Calculated properties

r2SCAN+rVV10 predicts that Y4Al2O [I4/mmm, No. 139] has a net spin moment of 0.00 μ_B/atom.
r2SCAN gives ordered YTe0.5Se0.5 [R3m, No. 160] a shear modulus of 36 GPa and an E-modulus of 93 GPa.
r2SCAN gives the MnRuAs2(011) surface [Pmn21, No. 31] an adsorption energy of CO calculated with the r²SCAN functional of -1.852 eV.
HSE06, on the structure from r2SCAN predicts that NdCrO3 [Pnma] has a high-frequency dielectric constant ε∞ of 4.80.
Measurements on NaInTe2 (I4/mcm) find a volume of 31.53 Å³/atom (diffraction). r2SCAN predicts that NaInTe2 [I-42d] has a mean atomic volume of 38.3 Å^3/atom.
r2SCAN gives the (110) surface of Y8RhPd8Bi7 [F-43m] a surface energy per unit area of 1.06 J m⁻².
r2SCAN+rVV10 gives Ga3Te2S2 [C2/m, No. 12] an E_form of -0.37 eV/atom.
r2SCAN predicts that the (102) surface of V2Ru3Be [P4/mmm] has a surface energy per unit area of 2.99 J m⁻².
r2SCAN+rVV10 predicts that LuTe3 [Cmcm] has a net spin moment of 0.00 μ_B/atom.
r2SCAN gives HfTa5C6 [C2/m, No. 12] a calculated density of 14.15 g/cm³, a decomposition energy ΔEd (compound minus competing phases) of -2 meV/atom, an atomisation energy per atom of 8.40 eV/atom and a density of states at the Fermi energy of 0.29 per eV per atom.
r2SCAN+rVV10 gives LuCo3NiB [Cmmm, No. 65] a mean atomic volume of 11.9 Å^3/atom.
r2SCAN predicts that BaSrZrNbO6 [P4mm, No. 99] has a shear modulus of 93 GPa and an E-modulus of 236 GPa.
r2SCAN predicts that the Ti2VMo2(10-14) surface [R-3m, No. 166] has a work function of 3.52 eV.
HSE06 predicts that In2AlN3 [Cmc21, No. 36] has a theoretical smallest direct band-gap energy Eg,dir of 2.10 eV, a calculated density of 6.12 g/cm³ and a decomposition energy ΔEd (compound minus competing phases) of 63 meV/atom.
r2SCAN+rVV10 gives N3SeS4Cl5 [P21/c, No. 14] a shear modulus of 6 GPa and an E-modulus of 17 GPa.
r2SCAN+rVV10 gives the Ti4SiN3(10-12) surface [P63/mmc, No. 194] a surface energy per unit area of 2.26 J m⁻².
r2SCAN+rVV10 gives the Rh3Cu2Sb(10-11) surface [P-3m1, No. 164] a surface energy per unit area of 2.19 J m⁻².
r2SCAN+rVV10, against HSE06's band edges predicts that the N_O defect in SO2F2 [P41212, No. 92] has a deepest defect level measured from the nearest band edge of 3.69 eV, a depth of the donor charge transition level from the CBM of 6.87 eV, an acceptor ionisation energy (EA − EV) of 4.64 eV, a classical energy barrier to non-radiative capture at the defect of 3.32 eV and an acceptor-related emission peak energy of 3.64 eV.
r2SCAN gives the K2ZnTiO4(201) surface [Pca21, No. 29] a surface energy per unit area of 0.68 J m⁻².
r2SCAN predicts that the Sr3Hf2O7(100) surface [Cmc21, No. 36] has an ionization potential of 4.33 eV.
r2SCAN+rVV10 gives ordered Hf0.25Ti0.75O2 [P-1, No. 2] an E_form of -3.46 eV/atom.
r2SCAN+U gives a neutral Mn vacancy in pyrophanite (MnTiO3) [R-3] (Mn-rich) a formation enthalpy of 4.41 eV.
HSE06 predicts that KCrO2 [P63/mmc, No. 194] has a theoretical Eg of 4.90 eV.
r2SCAN+rVV10 gives Ga2AlAsTe3 [Cc, No. 9] a net spin moment of 0.00 μ_B/atom.